Computed values

Crystal; Symmetry; Case; Method; Calculated VBM–CBM gap [eV]; experimental value
HfZrS2Se2; Cm, no. 8; +1.5% strain applied along the [001] axis; GW (G0W0@PBE); 1.21; -
W4SSe7; P3m1; +2.4% uniaxial strain along [1-100]; HSE06@PBE; 1.12; -
HfTi3O8; C2/m, no. 12; (001) in-plane biaxial strain of +3.6%; HSE; 3.27; -
pyrite-type iridium ditelluride; -; -; r²SCAN; 0.00; IrTe2 (C2/m): band gap 0 eV (a metal, no gap)
NbS2Cl2; C2/m, no. 12; uniaxially strained by -3.6% along [001], zero transverse strain; WC; 1.23; unstrained NbS2Cl2 (C2/m): band gap 1.89 eV (single crystal, 298 K, indirect, optical absorption)
NaCuHfN2; P-4m2, no. 115; -; HSE; 1.55; -
stannous oxide (SnO); -; freestanding sheet, in-plane strain: +1.6%, biaxial; HSE06@PBE; 3.27; -
HfAlN; P31m; -; GGA-PBE; 0.00; -